Calculated properties

formula	space group	case	method	volume [Å³ per atom]	expt.
orthorhombic W<sub>5</sub>TiTa<sub>2</sub>	Pmm2	-	PBEsol	16.4	-
monoclinic NbTiCN	P2<sub>1</sub>/m	-	r2SCAN	10.4	-
hexagonal Ru<sub>4</sub>Mo<sub>3</sub>Nb	P-6m2	-	HISS	14.4	-
trigonal AlB<sub>2</sub>As<sub>3</sub>	P3m1	-	PET-OMat-S (machine-learned potential)	17.0	-
rhombohedral Ag<sub>2</sub>PdLa	R3m	-	optB88-vdW	22.5	-
orthorhombic In<sub>6</sub>PAs<sub>5</sub>	C222	-	GFN1-xTB (tight binding)	27.8	-
WCoCu	Imm2	-	PBEsol	12.2	-
MgP2	Pna21	-	r2SCAN	23.0	-
zinc-blende gallium antimonide	-	-	SOGGA	28.2	-
tetragonal WGeSi	I4mm	-	PBEsol	14.1	-
trigonal InY<sub>3</sub>Mg<sub>2</sub>	P-3m1	-	MACE-MPA-0 (machine-learned potential)	27.1	-
orthorhombic NiMn	Pmmn	-	MACE-MPA-0 (machine-learned potential)	11.6	NiMn (P4/mmm): volume = 11.89 Å³/atom (diffraction)
triclinic SnIn<sub>2</sub>Te<sub>4</sub>S	P1	-	PET-OMAD-S (machine-learned potential)	35.8	-
Ba2InO3Cl	P4/nmm	-	MACE-MPA-0 (machine-learned potential)	20.4	-
MgCdTe2	P4/mmm	-	vdW-DF3-opt2	27.0	-
RuB2	Pmmn	+0.5% biaxial strain in the (100) plane	HISS	8.8	unstrained RuB2 (Pmmn): volume = 8.97 Å³/atom (diffraction)